According to DFT (PBE), ScAg2 (I4/mmm) has a formation energy of -0.3 eV atom⁻¹.
According to DFT (PBE), the (010) surface of InAl2AsSb2 (Cm) (slab thickness = 4.4 Å) has a surface energy of 0.4 J m⁻².
Experiment gives Au (Fm-3m) a mean surface energy of 1.41 J/m² (at melting point, in vacuum, zero creep). At the DFT (PBEsol) level, the (111) surface of Au (slab thickness = 11.8 Å) shows a surface energy of 1.0 J m⁻².
Measurements on bulk AgAlTe2 (chalcopyrite, I-42d) find a band gap of 2.27 eV (300 K). At the PBE+D4 level, the (11-20) surface of AgAlTe2 (R-3m) (slab thickness = 8.2 Å) shows a calculated direct gap E_g,dir of 2.226 eV.
According to rev-vdW-DF2, the (110) surface of Si (7.7 Å layer with hydrogen surface passivation) has an EA of 3.7 eV.
According to DFT (PBE), the neutral point defect V_{Al} in LaYAl2O6 (R32) (40-atom simulation cell, with respect to the elemental phases) has a formation energy of 11.5 eV.
According to DFT (PBEsol), the point defect Cu_{Mg} (site 2 of 2) in Mg4ZnO5 (C2/m) (1 in every 20 substituted) has an a-axis length of 9.891 angstrom, a lattice parameter b of 2.978 angstrom, a lattice parameter c of 7.316 angstrom, an avg. dopant–NN distance (6 neighbors) of 2.126 angstrom and a change in cell volume per atom of 0.050 %.
Measurements on WS2 (P63/mmc) find a = 3.15, c = 12.3 Å (C7) and a density of 7.7325 g/cm³ (molybdenite, 299 K, X-ray diffraction). At the PBE+D3(BJ) level, WS2 (P63/mmc) shows an a-axis length of 3.153 angstrom, a lattice parameter c of 12.13 angstrom, a crystal density of 7.888 g cm⁻³, a mean distance to the closest neighbouring atom of 2.408 angstrom and a mean interlayer distance of 6.064 angstrom.
As measured, bulk SiO2 (quartz, P3121) has a band gap of 9.0 eV (approximate). According to HSE06@PBE, the (0001) surface of quartz (SiO2) (P3_221) (slab thickness = 11.0 Å) has a calculated bandgap energy of 5.5 eV.
According to DFT (PBE), the (100) surface of MnP-type NiSi (Pnma) (7.7 Å film) has a near-Fermi-level density of states (DOS, window half-width ≈ 0.2 eV) of 0.554 states/eV per atom.
In the lab, bulk CdTe (zinc blende, F-43m) shows a band gap of 1.47 eV (298 K). At the LAK level, the (110) surface of zinc-blende CdTe (F-43m) (7.0 Å film) shows a calculated direct gap E_g,dir of 1.825 eV.
At the PET-OMat-S+D3(BJ) (machine-learned potential) level, an isolated sheet of BiSb3SeTe5 (Cm) (2 ML) shows a cleavage energy E_cl of 0.4 J m⁻².
Measurements on HfSi2 (Cmcm) find a work function of 4.51 eV (298 K). At the rev-vdW-DF2 level, the (001) surface of C49 HfSi2 (Cmcm) (9.1 Å film) shows an electron work function of 4.6 eV.
Experiment gives HfO2 (P21/c) a volume of 11.53 Å³/atom (diffraction). At the DFT (PBEsol) level, baddeleyite-type HfO2 shows a volume of 11 A^3/atom.
According to r2SCAN meta-GGA, a neutral Zr vacancy in Hf3Zr2N5 (C2/m) (30-atom cell) has a mean outward displacement of first-shell atoms from the defect site of 0.057 angstrom and a maximum atomic displacement in the host lattice of 0.081 angstrom.
According to PBE0, Li2CuMoWO8 (P1) has a calculated bandgap energy of 4.1 eV.